AlBAs2 (space group Pmn2_1, no. 31); PET-OMat-S (machine-learned potential); highest zone-centre vibration of the computed cell 594.0 cm⁻¹
TaV2MoO6 (space group R3, no. 146), under 2.5 GPa pressure; HSE (remark: doubtful); magnetic moment 0.3 μB/atom
Mn3AuN (space group Pm-3m, no. 221); GGA-PBEsol (remark: not the ground state); volume 12 Å³/atom
C2H3AgClN (space group P2_1/m, no. 11), under 4.5 GPa pressure; HSE06+D3(BJ); computed smallest direct gap 4.163 eV
ZrTi2Ni3Si3 (space group P3m1, no. 156), +3% (0001) biaxial strain, out-of-plane dimension fixed; GW (G0W0 from r²SCAN); computed band gap 1.1 eV
Pt7Ni2 (space group P-31m, no. 162), +0.8% isotropic strain within the (11-20) plane; EV93; density of states within about 0.2 eV of the Fermi level 1.423 states/eV per atom; spin polarisation near the Fermi level -47.77 %; largest spin moment on one atom 1.003 μB
h-BN, under uniaxial strain of +3.6% in the [1-100] direction; B3PW91; computed smallest direct gap 6.132 eV [lab value: BN (hexagonal (layered), P63/mmc): smallest direct gap = 6.42 eV (film, 300 K, photocurrent excitation spectroscopy)]
In5AlP6 (space group P-4m2); LDA; formation energy -0.3 eV/atom
MgBePb2As4 (space group I-4); HSE; formation energy -0.1 eV/atom
Hf4PtAg (space group P4/mmm, no. 123); rMS-RPBEl; formation energy -0.5 eV/atom
chalcopyrite MgSiAs2 (space group I-42d, no. 122), under 2 GPa pressure; PBEsol+D3(BJ)-ATM; computed band gap 0.8 eV [lab value: MgSiAs2 (I-42d) at ambient pressure: optical gap = 1.83 eV (at an unstated temperature)]
Sc6Sn2SiTe3 (space group C2/m), at 2 GPa; HSE; volume 24 Å³/atom
Ta2CB (space group P-3m1, no. 164); GGA-PBEsol (remark: without LO-TO splitting); highest zone-center phonon 644 cm-1
TiMo5 (space group Cmmm), on the lattice of VMo5; PET-OMat-S (machine-learned potential) (remark: without LO-TO splitting); highest zone-center phonon 284 cm-1
Ru4NiPd3P4 (space group P-43m, no. 215); HSE; lowest optical phonon at the zone centre (negative if imaginary) 98.88 cm⁻¹
Zn3STe2 (space group P6_3mc, no. 186); r²SCAN+SOC; formation energy -0.6 eV/atom